Calculated properties

## Ge₃SnS₂Se₂ (space group Pmm2)
MS2 results
calculated band-gap energy: 0.00 eV

## BaLaMn2S5 (space group P4/mmm), -0.75% biaxial strain in the (001) plane
GGA-PBEsol results
magnetic moment: 0.93 μ_B/atom

## AgLi2AsTe4 (space group I-42m)
PET-MAD-S 1.6 (machine-learned potential) results
G_Hill: 7.00 GPa
Hill Young's modulus EH: 19.41 GPa
C11: 36.97 GPa
C12: 30.85 GPa
C13: 22.31 GPa
C33: 33.53 GPa

## GaBP₂ (space group R3m)
HSE results
remark: doubtful: it includes the strain energy of another functional's geometry
ΔEf: -0.22 eV per atom

## Cs4CrSe4 (space group I-42m), on the lattice of Cs4CrTe4
PBEsol+DMFT results
calculated band-gap energy: 0.41 eV

## Ba₂GaTaO₆ (space group I4/mmm), fixed Sr₂GaTaO₆ cell
GGA-PBEsol results
mean NN distance: 2.126 Å
mean bond length between the Ba site and its 12 nearest neighbours: 2.785 Å

## TaRhCu₂ (space group Pmmn), fixed TaNiCu₂ cell
r²SCAN results
electronic density of states near the Fermi level (within about 0.2 eV): 0.537 states/eV per atom

## Sn₂MgO₃ (space group Pmn2₁), (001) plane strained biaxially by +1%
r2SCANh results
calculated minimum direct band gap: 2.318 eV
median optical transition energy: 5.095 eV

## Pd₈Cu (space group I4/mmm)
WC results
electronic density of states near the Fermi level (within about 0.2 eV): 1.598 states/eV per atom

## IrAg₂CuAl₄ (space group P3m1)
vdW-DF-C09 results
electronic density of states near the Fermi level (within about 0.2 eV): 0.222 states/eV per atom

## C₈H₂₆Al₂N₄ (space group P1̄), external pressure of 4.5 GPa
rVV10 results
electron band mass: 1.44 m_e

## Pb₃CdSe₄ (space group I4/mmm)
r²SCAN results
onset of the high-absorption region (α ≥ 10/μm): 1.796 eV
R(589 nm): 51.57 %
refractive index at 589 nm: 5.673
refractive index at 193 nm: 1.076
k at 193 nm: 1.513

## Hf₂ZrSiC₄ (space group P3m1), P3m1 ordered phase, 20% dissimilar pairs
evGW0@r2SCAN results
calculated band-gap energy: 1.56 eV

## TaTi₅Pt₂ (space group P4̄m2)
GGA-PBEsol results
crystallographic density Dx: 10.72 g/cc
mean NN distance: 2.571 Å
cell parameter a: 4.994 Å
cell parameter along the c axis: 5.032 Å
mean bond length between the Pt site and its 12 nearest neighbours: 2.799 Å

## W (space group Pm-3n)
DFT-LDA results
cell volume per atom: 15.7 A^3/atom
observed: volume = 16.42 Å³/atom (diffraction)

## Ru₃Ni₂Cu (space group P4mm), (001) plane strained biaxially by -1.5%
GGA-PBEsol results
electronic density of states near the Fermi level (within about 0.2 eV): 1.200 states/eV per atom
energy relative to the unstrained structure: 5.204 meV/atom
direction-averaged in-plane stress σip (positive for tension): -4.738 GPa

## C₅P₄ (space group R3c)
PET-MAD-S 1.6+D3(BJ) (machine-learned potential) results
cell volume per atom: 22.7 A^3/atom

## SrMgSb (space group I4/mmm)
PET-MAD-S 1.6 (machine-learned potential) results
cell volume per atom: 29.5 A^3/atom

## ordered Sn₀.₂Si₀.₈ (space group Imm2)
PET-OMAD-S (machine-learned potential) results
Debye temperature ΘD from the average sound velocity: 394.9 K

## Ca₃Cu₃As₂Sb (space group P6̄2m)
GGA-PBEsol results
ΔEf: -0.72 eV per atom

## LiScTaCoCu2Al3 (space group Pm)
r²SCAN results
shortest Li–X distance (X in the first shell): 2.623 Å
longest Li–neighbour distance in the first coordination sphere: 3.018 Å

## Si₃Sb₄ (space group P4̄3m)
GGA-PBEsol results
bulk elastic modulus: 49 GPa

## Sc₃InAlN₅ (space group R3m)
MS2 results
direction-averaged hole mass mh (harmonic mean): 0.611 m_e

## CdHgGe₂P₃As (space group P1)
MS-B86bl results
median optical transition energy: 3.290 eV

## TiHf₂VO₈ (space group C222), (100) biaxial strain, ε∥ = +2%, ε⊥ = 0
WC results
magnetic moment: 0.08 μ_B/atom

## Cs2PbCrCl6 (space group Fm-3m), spins alternating (001) planes
GGA-PBEsol results
cell parameter a: 10.52 Å
crystallographic density Dx: 4.205 g/cc
mean NN distance: 2.731 Å

## C₃H₁₂AlN (space group R3m), fixed C₃H₁₂GaN cell
r2SCAN+D3(BJ) results
calculated band-gap energy: 5.89 eV

## Ge₂Te₃ (space group P3̄1m)
r2SCAN+rVV10 results
cell parameter a: 6.944 Å
cell parameter along the c axis: 7.074 Å
crystallographic density Dx: 5.936 g/cc
mean NN distance: 2.617 Å
shortest Ge–X distance (X in the first shell): 2.413 Å
longest Ge–neighbour distance in the first coordination sphere: 2.933 Å

## Ba₄AsCl₅ (space group Immm)
MACE-MPA-0 (machine-learned potential) results
bulk elastic modulus: 26 GPa

## PtAgRu₆ (space group P4/mmm)
DFT-LDA results
remark: doubtful: it includes the strain energy of another functional's geometry
ΔEf: 0.34 eV per atom

## Zr₆RuRh (space group I4/mmm)
PET-OMat-S (machine-learned potential) results
bulk elastic modulus: 113 GPa

## C₁₀H₈N₆ (space group P2₁/c), under +3.38% shear between [100] and [010]
PET-MAD-S 1.6+D3(BJ) (machine-learned potential) results
energy relative to the unstrained structure: 0.260 meV/atom
shear stress: 0.252 GPa